Simulation summary

When SrGe2 (P-3m1) is measured, the volume is 25.11 Å³/atom (diffraction). Calculations on SrGe2 (strontium germanide) [Pnma] with r2SCAN+rVV10 yield a volume of 26.6 Å³ per atom.
Calculations on (NO2)TaF6 [Cmmm] with r2SCAN+rVV10 yield a volume of 13.0 Å³ per atom.
With hybrid DFT (HSE06), we obtain for GaOF [Pmn21] a volume of 10.5 Å³ per atom.
Experiment gives PbNb2O6 (R3m) a volume of 13.62 Å³/atom (diffraction). With hybrid DFT (HSE06), we obtain for rhombohedral PbNb2O6 [R3m] a volume of 13.9 Å³ per atom.
As measured, Zr2Se (Pnnm) has a volume of 19.98 Å³/atom (diffraction). Calculations on Zr2Se (zirconium selenide) [Pnnm] with r2SCAN+rVV10 yield a volume of 20.1 Å³ per atom.
As measured, MgCd (Pmma) has a volume of 21.31 Å³/atom (diffraction). Calculations on MgCd [Pmma] with r2SCAN+rVV10 yield a volume of 20.5 Å³ per atom.
In the lab, Nd3S4 (I-43d) shows a volume of 22.13 Å³/atom (diffraction). With DFT (r2SCAN), we obtain for Nd3S4 (neodymium sulfide) [I4/mmm] a volume of 26.7 Å³ per atom.
With r2SCANh, we obtain for hatchite (TlAgPbAs2S5) a volume of 24.8 Å³ per atom.